GAM run on BiCuSr (space group Cmcm, no. 63) finished: theoretical E_gap = 0.00 eV
r²SCAN run on Pb6S5(110) slab (space group C2/m, no. 12), 17.6 Å thick layer finished: E_surf = 0.30 J m⁻²
HSE12s run on half-Heusler MnPtSn finished: V/N = 20.5 Å^3/atom; vs experiment: volume = 20.48 Å³/atom (diffraction)
HSE06+D3(BJ) run on Mo4S4Se3Te (space group Cm), neutral Te-on-Mo antisite (site 1 of 4), 24-atom cell finished: theoretical largest spacing between adjacent energy levels near the Fermi level = 0.635 eV, theoretical occupied-unoccupied gap = 0.100 eV